DFT results

According to hybrid DFT (HSE06), CdF$_2$I$_2$Rb$_2$ (I4/mmm, No. 139) (under biaxial strain of -1.5% in the (001) plane, other dimensions fixed) has a calculated direct band gap of 3.647 eV.
At the hybrid DFT (HSE06) level, Ba2CdH6 (P-3m1) shows a calculated direct band gap of 2.448 eV.
According to DFT-LDA, Au$_4$H$_4$S$_3$Se (Cm, No. 8) (-2.4% (100) biaxial strain) has a calculated direct band gap of 1.251 eV.
At the DD-RSH-CAM level, PbCl2-type CaF$_2$ shows a calculated direct band gap of 13.72 eV. Measurements on CaF2 (fluorite, Fm-3m) find a smallest direct gap of 11.7 eV (single crystal, Γ15-Γ1 interband transition, above exciton peak, reflection spectra).
At the hybrid DFT (HSE06) level, BaMgO2 (P3121) shows a calculated direct band gap of 4.879 eV.
According to PBE0-1/3, BaKSb (P6$_3$/mmc, No. 194) has a calculated direct band gap of 1.952 eV.
At the DD-r2SCANH level, AlBN$_2$ (R3m, No. 160) (shear strain of +1.5% between the [1$\bar{1}$00] and [0001] directions) shows a calculated direct band gap of 5.985 eV.
According to hybrid DFT (HSE06), SrPb2F6 (Immm) has a calculated direct band gap of 6.247 eV.
According to DFT (PBEsol), spinel Al$_2$CdO$_4$ (shear strain of +1.5% between the [110] and [001] directions) has a calculated direct band gap of 2.685 eV.
At the DFT (r2SCAN) level, FrPtH (Cmcm) shows a calculated direct band gap of 0.693 eV.
According to N12-SX, wurtzite BeTe (P63mc) (+2.4% biaxial strain in the (0001) plane, other dimensions held) has a calculated direct band gap of 3.212 eV. Experimentally, unstrained BeTe (F-43m) has a smallest direct gap of 4.1 eV (298 K).
According to DFT (r2SCAN), Al$_2$BaSe$_6$Si (P1, No. 1) has a calculated direct band gap of 2.963 eV.
At the DFT (PBEsol) level, Si$_7$Sn (Cm, No. 8) (-0.8% (001) biaxial strain) (remark: doubtful: the gap is so narrow that the bands may be crossed or inverted) shows a calculated direct band gap of 0.434 eV.
According to HISS, chalcopyrite AlCuS$_2$ (I$\bar{4}$2d, No. 122) (+3% (110) biaxial strain) has a calculated direct band gap of 3.672 eV, an E$_{strained}$ − E$_{unstrained}$ of 16.19 meV atom⁻¹ and a mean in-plane stress σ$_∥$ (positive = tensile) of 4.543 GPa. In the lab, unstrained AlCuS2 (chalcopyrite, I-42d) shows a band gap of 3.5 eV (298 K).
According to hybrid DFT (HSE06), Cd$_3$MgSTe$_3$ (Cm, No. 8) has a calculated direct band gap of 1.888 eV.
According to hybrid DFT (HSE06), Cu$_2$HgSe$_4$Si (I$\bar{4}$2m, No. 121) (-3% (001) biaxial strain) has a calculated direct band gap of 1.208 eV, an E$_{strained}$ − E$_{unstrained}$ of 10.27 meV atom⁻¹ and a mean in-plane stress σ$_∥$ (positive = tensile) of -2.466 GPa.
At the r2SCAN+D3(BJ)-ATM level, Br$_3$ClH$_3$I$_2$Li$_3$ (Cm, No. 8) (under biaxial strain of +1% in the (001) plane, other dimensions fixed) shows a calculated direct band gap of 4.552 eV.
According to mBJ, cubic perovskite KO$_3$Ta (uniaxially strained by +1.5% along [110], zero transverse strain) has a calculated direct band gap of 4.109 eV. Experimentally, unstrained KO3Ta (Pm-3m) has a smallest direct gap of 4.15 eV (295 K, spectroscopic ellipsometry).
At the optB88-vdW level, BiCaCdK$_2$Sb (I2$_1$2$_1$2$_1$, No. 24) shows a calculated direct band gap of 0.395 eV.
According to hybrid DFT (HSE06), O$_4$ScTa (I$\bar{4}$m2, No. 119) (under uniaxial strain of -2.25% in the [001] direction) has a calculated direct band gap of 3.975 eV.
According to GLLB-SC, zinc-blende CdS (F-43m) (+4.5% shear strain between [110] and [001]) has a calculated direct band gap of 2.162 eV. In the lab, unstrained CdS (cubic, F-43m) shows a band gap of 2.48 eV.
According to hybrid DFT (HSE06), MgIn2Se4 (I-42m) (+0.8% biaxial strain in the (110) plane) has a calculated direct band gap of 1.946 eV, an E$_{strained}$ − E$_{unstrained}$ of 0.778 meV atom⁻¹ and a mean in-plane stress σ$_∥$ (positive = tensile) of 0.534 GPa.
At the r2SCAN0 level, F$_6$HfHg (R$\bar{3}$, No. 148) shows a calculated direct band gap of 7.660 eV.
At the SCAN0 level, WAlO4 (C2/m) (+3% shear strain between [100] and [010]) shows a calculated direct band gap of 3.389 eV.